Crystal; Space group; Case; Functional; Calculated minimum direct energy gap [eV]; measured
YScB4N6; Cm; -; PBEsol0; 4.040; -
stishovite (SiO₂); -; -; HSE06@PBE; 7.639; optical gap 8.75 eV (single crystal, 290 K, optical absorption threshold)
Sr2HfSnO6; P4/mmm; -; DFT-PBE; 2.791; -
ordered Cs₀.₅Li₀.₅NbO₃; #123; -; r²SCAN0; 3.646; -
NbGaPb₂O₆; #123; -; HSE06@PBE; 2.712; -
Mg2STe; P3m1; -; GW (G₀W₀@PBE); 2.869; -
orthorhombic MgGeN2; Pna21; -; HSE06@PBE; 4.092; MgGeN2 (Pna21): band gap 4.28 eV (film, optical transmittance)
ordered InSe₀.₇₅S₀.₂₅; -; two-dimensional (2D) nanosheet; DFT-r2SCAN; 2.064; -
Bi₄NO₄Cl; #12; -; TPSS; 0.667; -
AlBN₂; #26; +3% strain along the [100] axis, no transverse cell relaxation; GW (G₀W₀@PBE); 5.941; -
WTeO₆; #148; +3% biaxial strain parallel to (0001), zero out-of-plane strain; GLLB-SC; 2.982; -
PbHfSr₂O₆; #123; at 6 GPa; DFT-PBE; 2.582; -